ordered Ga$_{0.75}$Al$_{0.25}$P [R3m]; LDA; hole mass (harmonic mean over directions) 0.233 m_e
hexagonal zinc sulfide, under biaxial strain of -3% in the (0001) plane; PBE; hole mass (harmonic mean over directions) 0.450 m_e [experiment: unstrained ZnS (P63mc): hole mass 1.4 m_e (along c, top)]
InB$_{3}$N$_{4}$ [P-43m], (001) biaxial strain, ε$_{∥}$ = +1.5%, ε$_{⊥}$ = 0; r2SCAN; hole mass (harmonic mean over directions) 0.871 m_e; energy relative to the unstrained cell 6.690 meV/atom; mean in-plane stress, positive in tension 9.191 GPa
tetragonal PbTiO3 [P4mm], -2% biaxial strain in the (001) plane; PBEsol; hole mass (harmonic mean over directions) 0.494 m_e; shear modulus (Hill average) 40.99 GPa; Young's modulus (Hill average) 103.8 GPa; elastic constant C11 220.7 GPa; elastic constant C12 107.0 GPa; elastic constant C13 69.21 GPa [experiment: unstrained PbTiO3 (P4mm): Young's modulus 81 GPa (298 K), C13 77 GPa (single crystal, Brillouin scattering); unstrained PbTiO3 (tetragonal, P4mm): C11 237 GPa, C12 90 GPa]
Bi$_{2}$O$_{2}$Se (bismuth oxyselenide) [I4/mmm], (001) biaxial strain, ε$_{∥}$ = +2.25%, ε$_{⊥}$ = 0; PW91 (remark: doubtful: the gap is so narrow that the bands may be inverted); hole mass (harmonic mean over directions) 0.498 m_e [experiment: unstrained Bi2O2Se (I4/mmm): hole mass 2.41 m_e (single crystal, longitudinal, ARPES)]
Ruddlesden-Popper Sr2TiO4 [I4/mmm], -1% biaxial strain in the (001) plane; WC; hole mass (harmonic mean over directions) 1.408 m_e; energy relative to the unstrained cell 2.514 meV/atom; mean in-plane stress, positive in tension -3.066 GPa
InGaAlP$_{3}$ [P3m1]; PBEsol; hole mass (harmonic mean over directions) 0.236 m_e; shear modulus (Hill average) 41.94 GPa; Young's modulus (Hill average) 106.7 GPa; elastic constant C11 139.4 GPa; elastic constant C12 48.31 GPa
MgGeS3 [R-3]; LDA; hole mass (harmonic mean over directions) 0.648 m_e
HfSiC$_{2}$ [R3m]; PBE (remark: doubtful); hole mass (harmonic mean over directions) 1.297 m_e
zinc blende boron phosphide [F-43m]; PBEsol; hole mass (harmonic mean over directions) 0.277 m_e
ScGaAl$_{2}$N$_{4}$ [P4mm]; PBEsol; hole mass (harmonic mean over directions) 0.305 m_e; shear modulus (Hill average) 173.5 GPa; Young's modulus (Hill average) 416.2 GPa; elastic constant C11 490.9 GPa; elastic constant C12 45.31 GPa
AlBN2 [P3m1]; r2SCAN; hole mass (harmonic mean over directions) 0.803 m_e